Q: What does r2SCAN give for AgNCO in R3m?
A: The theoretical smallest direct gap is 2.128 eV.

Q: What does r2SCAN+D3(BJ) give for rubidium azide in R3̄m, #166?
A: The theoretical smallest direct gap is 4.744 eV.

Q: What does HSE06@PBE give for magnesite (magnesium carbonate) in R3̄c, #167 (at 9 GPa)?
A: The theoretical smallest direct gap is 7.665 eV.

Q: What does PBEsol give for GaAl₂P₂Sb in P3m1, #156 (+1% uniaxial strain along [0001]) (remark: doubtful: the gap is so narrow that the bands may be crossed or inverted)?
A: The theoretical smallest direct gap is 0.542 eV.

Task: estimate the HSE06@PBE result for InGa2P3 in I-4m2.
Answer: theoretical smallest direct gap 2.020 eV

Task: estimate the PBEsol result for rock-salt strontium monoselenide in Fm3̄m, #225.
Answer: theoretical smallest direct gap 2.627 eV
Experimentally, SrSe (Fm-3m) has a smallest direct gap of 4.47 eV (NaCl structure, 2 K, at X).

Task: estimate the LDA (VWN) result for cubic trilithium antimonide (-0.75% uniaxial strain along [111]).
Answer: theoretical smallest direct gap 2.302 eV
Experimentally, Li3Sb (Fm-3m) has a smallest direct gap of 3.1 eV (film, optical).

Q: What does HSE06@PBE give for Zn2STe in R3m (+2.25% biaxial strain in the (0001) plane)?
A: The theoretical smallest direct gap is 1.150 eV.

Q: What does GW (G0W0 from PBE) give for mercury difluoride in Fm3̄m, #225?
A: The theoretical smallest direct gap is 2.499 eV.

Task: estimate the HSE06@PBE result for zinc-blende GaAs in F-43m (-2.4% uniaxial strain along [110]).
Answer: theoretical smallest direct gap 1.057 eV
Measurements on unstrained GaAs (cubic, F-43m) find a band gap of 1.4 eV (298 K).

Q: What does PBEsol give for TiPdSi in F4̄3m, #216?
A: The theoretical smallest direct gap is 1.526 eV.

Task: estimate the HSE06@PBE result for rock-salt MgSe in Fm-3m.
Answer: theoretical smallest direct gap 3.610 eV
As measured, MgSe (zincblende, F-43m) has a band gap of 4.0 eV.